Within SevenNet-l3i5 (machine-learned potential), L12 TiZn3 in Pm-3m is found to have an average volume per atom of 15.1 A^3/atom. In the lab, it shows a volume of 15.20 Å³/atom (diffraction). ordered In0.5Ga0.5N in P-4m2 was studied in GGA-PBEsol, where its average volume per atom equals 13.3 A^3/atom. Within GGA-PBE, TiHf2CN2 in P-3m1 is found to have an average volume per atom of 11.3 A^3/atom. NbVN2 in P-6m2 (+3% biaxial strain in the (11-20) plane) was studied in PET-OMat-S (machine-learned potential), where its average volume per atom equals 10.2 A^3/atom. Hf3SnO8 in P3m1 (+0.8% biaxial strain in the (0001) plane) was studied in SevenNet-0 (machine-learned potential), where its average volume per atom equals 30.4 A^3/atom. cubic BaTiO3 in Pm-3m was studied in LDA, where its average volume per atom equals 12.2 A^3/atom. Experiment gives it a volume of 12.86 Å³/atom (diffraction). ordered ZnS0.5Se0.5 in P3m1 (+1.5% uniaxial strain along [11-20]) was studied in PBEsol+D3(BJ), where its average volume per atom equals 20.3 A^3/atom. Within LDA, lanarkite-type MoPb2O5 is found to have an average volume per atom of 15.9 A^3/atom. In the lab, MoPb2O5 (C2/m) shows a volume of 17.19 Å³/atom (293 K, diffraction). Within GGA-PBEsol, Cu3Ba2LuO6 in P4/mmm (-2% biaxial strain in the (110) plane) is found to have an average volume per atom of 13.8 A^3/atom. Experiment gives unstrained Cu3Ba2LuO6 (P4/mmm) a volume of 14.55 Å³/atom (diffraction). SnNiIn2 in P4/mmm was studied in PET-OMat-S (machine-learned potential), where its average volume per atom equals 21.3 A^3/atom. AlYLa2O6 in P-6m2 was studied in SCAN, where its average volume per atom equals 15.1 A^3/atom. Ga2CuAgSe4 in I-4 (-0.75% uniaxial strain along [110]) was studied in GGA-PBEsol, where its average volume per atom equals 22.8 A^3/atom. Co2TiRuSi8 in Pmm2 was studied in GGA-PBE, where its average volume per atom equals 14.3 A^3/atom. ScHO2 in Cmc21 was studied in LDA, where its average volume per atom equals 9.9 A^3/atom. Within PET-OMAD-S (machine-learned potential), AlV2Ti2N3 in P63mc (at 12 GPa) is found to have an average volume per atom of 9.9 A^3/atom. ordered Hf0.5Ti0.5Si2 in Amm2 (-3.6% biaxial strain in the (010) plane) was studied in MACE-MPA-0 (machine-learned potential), where its average volume per atom equals 14.6 A^3/atom. Within PBE+D3, wurtzite InP is found to have an average volume per atom of 25.8 A^3/atom. Experimentally, InP (F-43m) has a volume of 25.03 Å³/atom (diffraction). Within PET-MAD-S 1.6+D3(BJ) (machine-learned potential), WS2 in P63/mmc (+3% biaxial strain in the (0001) plane) is found to have an average volume per atom of 18.9 A^3/atom. In the lab, unstrained WS2 (P63/mmc) shows a volume of 17.68 Å³/atom (diffraction). Within r²SCAN, LaBa2SbO6 in R-3 is found to have an average volume per atom of 16.2 A^3/atom. Within PET-OMat-S (machine-learned potential), Mn3Co2RuGe6 in Cmmm is found to have an average volume per atom of 15.0 A^3/atom. Ag6AuPd in P4/mmm (-3% uniaxial strain along [001]) was studied in SevenNet-0 (machine-learned potential), where its average volume per atom equals 17.7 A^3/atom. Within GGA-PBE, ordered InTe0.5S0.5 in R-3m is found to have an average volume per atom of 26.9 A^3/atom. ordered BaZr0.5Ti0.5O3 in P4/mmm (+1.6% uniaxial strain along [001]) was studied in GGA-PBEsol, where its average volume per atom equals 13.8 A^3/atom. Within CHGNet 0.3.0 (machine-learned potential), 4H-MnSrO3 (-1.5% biaxial strain in the (0001) plane) (remark: not the ground state) is found to have an average volume per atom of 12.0 A^3/atom. As measured, unstrained MnSrO3 (P63/mmc) has a volume of 11.64 Å³/atom (diffraction). Hf3CN2 in P2/m (+2% biaxial strain in the (100) plane) was studied in GGA-PBEsol, where its average volume per atom equals 12.0 A^3/atom. CuAgBr2 in R3m (-1% uniaxial strain along [0001]) was studied in GFN1-xTB (tight binding), where its average volume per atom equals 27.7 A^3/atom. Within GGA-PBEsol, W2PbBaO8 in I-4 is found to have an average volume per atom of 15.7 A^3/atom. Nb2CN in Imma was studied in GGA-PBE, where its average volume per atom equals 11.1 A^3/atom. Within GGA-PBE, Re3B in Cmcm (+1% uniaxial strain along [100]) is found to have an average volume per atom of 12.6 A^3/atom. Experimentally, unstrained Re3B (Cmcm) has a volume of 12.21 Å³/atom (diffraction). Within rev-vdW-DF2, ordered MoSe0.5Te1.5 in P3m1 is found to have an average volume per atom of 24.0 A^3/atom. ordered Sc0.75Al0.25N in Cmmm (+1.6% biaxial strain in the (001) plane) was studied in PET-OMAD-S (machine-learned potential), where its average volume per atom equals 10.8 A^3/atom. ordered Hf0.5Zr0.5 in P-6m2 was studied in GGA-PBE, where its average volume per atom equals 23.0 A^3/atom.